Simulation summary

[G0W0@r²SCAN] K2PtN3O6Cl3 in P21/m, monoclinic: calculated Eg^QP (G₀W₀) = 5.20 eV
[r²SCAN] WUO6 in Fm-3m, cubic: mass per unit volume = 6.84 g/cm^3, atomization energy per atom = 6.52 eV per atom
[HSE06, with the vacuum from r²SCAN+rVV10] InSnF3 in R-3, (0001) surface, against: CdTe: ionization energy (HSE06) = 5.24 eV, electron affinity (EA) from the HSE06 hybrid functional = 2.51 eV
[r²SCAN] Ni2SrAs2(101) surface in I4/mmm, tetragonal, non-spin-polarized: work function Φ = 4.40 eV
[rev-vdW-DF2] vacancy-ordered double perovskite Cs2SnBr6 in Fm-3m: average volume per atom = 35.2 Å3/atom
[r²SCAN] α-BiB3O6: mass per unit volume = 4.93 g/cm^3, energy above the convex hull of competing phases = 12 meV per atom, atomization energy per atom = 6.09 eV per atom; vs measured: density 5.033 g/cm³ (α, single crystal)
[r²SCAN+rVV10] rock-salt LaN in Fm-3m: average volume per atom = 18.5 Å3/atom; vs measured: volume 18.62 Å³/atom (diffraction)
[HSE (25% exact exchange in Si, 33% in Ge)] Si with 12% Ge, doped with 10^20 cm⁻³ Ga, grown at 600 °C: acceptor transition level relative to the VBM = 0.0464 eV